First-principles data

crystal, space group, case, functional, remark, result, measured
Cs2CdSnBr5Cl, Amm2, -, PBE+D3, -, mean atomic volume 35.6 Å³/atom, -
C15 CeMg2, Fd-3m, -, DFT-PBE, doubtful: it includes the strain energy of another functional's geometry, enthalpy of formation 0.02 eV/atom, -
Cr3B4, Immm, "(001) in-plane biaxial strain of +2%, no out-of-plane cell relaxation", r²SCAN+rVV10, -, DOS near E_F (about ±0.2 eV) 0.677 states/eV per atom, -
ordered Hf0.5Zr0.5Se2, P2_1/m, -, DFT-PBEsol, -, d_avg (Se site to first-shell neighbours) 3.028 Å, -
Mg7S6Se, Imm2, -, PET-OMat-S (machine-learned potential), -, enthalpy of formation -1.39 eV/atom, -
Pb4ZnSe5, I4/mmm, -, GFN1-xTB (tight binding), without LO-TO splitting, highest Γ-point phonon frequency 169 cm-1, -
HfTi3S7Se, P3m1, at a pressure of 4.5 GPa, PBE+D3(BJ), -, mean atomic volume 17.7 Å³/atom, -
cubic BaZrO3, -, -, PW91, -, mean atomic volume 15.1 Å³/atom, volume 14.73 Å³/atom (diffraction)
SnGeSi2O8, Pmmm, -, vdW-DF-cx, -, calculated electronic band gap 1.79 eV, -
Fe3Co3Si2, R3m, +1% biaxial strain in the (0001) plane, MACE-MPA-0 (machine-learned potential), -, "ΔE vs. the undeformed cell 3.215 meV per atom; average in-plane normal stress (+ tensile, − compressive) 4.570 GPa", -
Mg2CdZnO4, Pm, "(001) in-plane biaxial strain of +1.6%, no out-of-plane cell relaxation", AM05, -, electron effective mass m* 0.24 m0, -
NiRu, P4/mmm, fixed NiCu cell, DFT (LDA), -, calculated electronic band gap 0.00 eV, -
Ba2PbSnO6, P4/mmm, -, DFT-r2SCAN, -, density 7.718 g/cm^3; mean nearest-neighbour (NN) spacing 2.256 Å; unit-cell edge length a 5.963 Å; unit-cell parameter c 4.215 Å; average of the 6 shortest interatomic distances from the Pb site 2.144 Å, -
WReS3Se, P3m1, -, r²SCAN+rVV10, -, DOS near E_F (about ±0.2 eV) 0.470 states/eV per atom, -
ordered CoGe0.25Si0.75, R3, -, vdW-DF-cx, doubtful: it includes the strain energy of another functional's geometry, enthalpy of formation -0.54 eV/atom, -
Pb3SiS8, R-3m, -, PET-OMAD-S (machine-learned potential), -, K_0 33 GPa, -